First-principles data

- AuSn2 (Fm-3m): PET-OMAD-S (machine-learned potential) polycrystalline shear modulus in the Voigt-Reuss-Hill approximation 3.29 GPa, Young's modulus (Voigt–Reuss–Hill average) 9.69 GPa, C11 83.44 GPa, C12 55.65 GPa, C44 0.45 GPa [experiment: AuSn2 (Pbca): Young's modulus = 103 GPa (nanoindentation)]
- AuRuC2O6 (R-3): DFT-LDA mean density of states in a window of roughly ±0.2 eV centred on E_F 0.527 states/eV per atom, spin polarisation near the Fermi level -61.42 %
- GeTiO3 (Amm2): DFT (PBEsol) V/N 12.0 Å3/atom
- LiCuZr4Sb6 (I-42m), -3% strain applied along the [110] axis: vdW-DF-cx mean density of states in a window of roughly ±0.4 eV centred on E_F 0.556 states/eV per atom, applied uniaxial stress (σ > 0 for tension) -2.344 GPa
- NbCoAl2 (P4/mmm), spin-paired calculation: r2SCAN meta-GGA mean density of states in a window of roughly ±0.4 eV centred on E_F 0.745 states/eV per atom
- Ti3Al5 (Pmmm), -2% strain applied along the [100] axis: DFT (PBE) mean density of states in a window of roughly ±0.2 eV centred on E_F 0.566 states/eV per atom
- Li3Ag2F5 (Immm), (001) plane strained biaxially by +0.8%: PBEsol+D3(BJ) electron effective mass 0.85 mₑ
- PbPS3 (P2_1/c), in the PbPSe3 lattice: DFT (PBEsol) reciprocal of the direction-averaged inverse hole effective mass 1.928 mₑ
- antifluorite potassium selenide, in the K2S lattice: DFT (PBE) (remark: without LO-TO splitting) highest optical phonon frequency at Γ 144 1/cm
- Ir2GeSi (P2_1), (001)-plane biaxial strain: +1.5%, cell clamped out of plane: PBE+rVV10L calculated energy gap 0.00 eV
- CsK3Cr2F12 (P-4m2): r2SCAN meta-GGA magnetization M 0.22 μB per atom
- MgTlH3 (Pm-3m), +2% biaxial strain in the (110) plane: TASK calculated lowest direct bandgap 4.198 eV
- Ni2AgInSb (P3m1): DFT (PBEsol) V/N 16.7 Å3/atom
- Ba3ZrSn2O9 (P4/mmm): SevenNet-0 (machine-learned potential) lowest optical-branch frequency at the BZ center (negative for an imaginary mode) 69.66 1/cm
- CdHg5Se6 (C2): DFT (PBE) average Se-site bond length (first coordination sphere) 2.643 Å
- Cs2Ge2Cl3Br3 (P-4m2), at 2 GPa: SCAN calculated energy gap 0.65 eV
- Mg2GeSiO6 (Cc): r2SCAN meta-GGA electron effective mass 0.46 mₑ
- HfTi7Si8 (Pm), -2.4% strain applied along the [100] axis: r²SCAN+SOC mean density of states in a window of roughly ±0.4 eV centred on E_F 0.352 states/eV per atom
- titanium aluminide (P4/nmm), -1.5% strain along [100], no Poisson relaxation: rSCAN mean density of states in a window of roughly ±0.2 eV centred on E_F 0.881 states/eV per atom, strain-induced change in total energy 2.660 meV per atom, applied uniaxial stress (σ > 0 for tension) -3.455 GPa
- Al2B3N4As (Cm), P = 4.5 GPa: DFT-LDA mean density of states in a window of roughly ±0.2 eV centred on E_F 0.032 states/eV per atom
- Pb2SSe, sheet: DFT (PBEsol) (remark: doubtful) CBM depth below vacuum 3.08 eV
- Ti3TaNb4Ru8 (P4mm), (100)-plane biaxial strain: +1%, cell clamped out of plane: r2SCAN meta-GGA (remark: doubtful) strain-induced change in total energy 4.567 meV per atom
- Ca2RuO4 (Cmce), +2% biaxial strain in the (001) plane, other dimensions held: r2SCAN meta-GGA mean NN distance 2.104 Å, shortest O–neighbor distance in the first coordination shell 1.952 Å, maximum first-shell bond length around oxygen 2.343 Å
- rubidium tetrachlorocuprate (Cmce), (001) plane strained biaxially by +2%: DFT (PBEsol) V/N 28.1 Å3/atom [experiment: unstrained Rb2CuCl4 (Cmce): volume = 28.70 Å³/atom (diffraction)]
- InGa2As2Sb (Imm2), (001) plane strained biaxially by +2%: PET-OMat-S (machine-learned potential) (remark: without LO-TO splitting) highest optical phonon frequency at Γ 232 1/cm
- CuPdNiGa (F-43m), at 5 GPa: LAK calculated energy gap 0.00 eV
- anti-CdI2-type dititanium oxide: DFT (PBE) V/N 12.3 Å3/atom
- Mg3P (Pm-3m): DFT (PBEsol) mean density of states in a window of roughly ±0.2 eV centred on E_F 0.381 states/eV per atom
- TaO2 (I41/amd), at 6 GPa: PET-OMAD-S (machine-learned potential) V/N 11.3 Å3/atom [experiment: TaO2 (I41/a) at ambient pressure: volume = 11.31 Å³/atom (diffraction)]
- cadmium iodide (R-3m): PBE+D3(BJ) lowest optical-branch frequency at the BZ center (negative for an imaginary mode) 52.22 1/cm, average electronic part of the relative permittivity 5.311, static refractive index n(0) averaged over directions 2.304, n_e − n_o -0.185 [experiment: CdI2 (phase not stated): electronic permittivity = 4.3 (along c, infrared reflectivity), refractive index = 2.7 (at 600 nm), size of the birefringence = 0.3 (single crystal, at 400 nm, approximate, uniaxial negative, near absorption threshold)]
- Ge3SiC2 (P3m1): GFN1-xTB (tight binding) mean density of states in a window of roughly ±0.2 eV centred on E_F 0.405 states/eV per atom, polycrystalline shear modulus in the Voigt-Reuss-Hill approximation 15.05 GPa, Young's modulus (Voigt–Reuss–Hill average) 41.22 GPa, C11 159.8 GPa, C12 74.25 GPa, C13 12.80 GPa
- Y2C2IBr, sheet: r2SCAN meta-GGA calculated energy gap 0.00 eV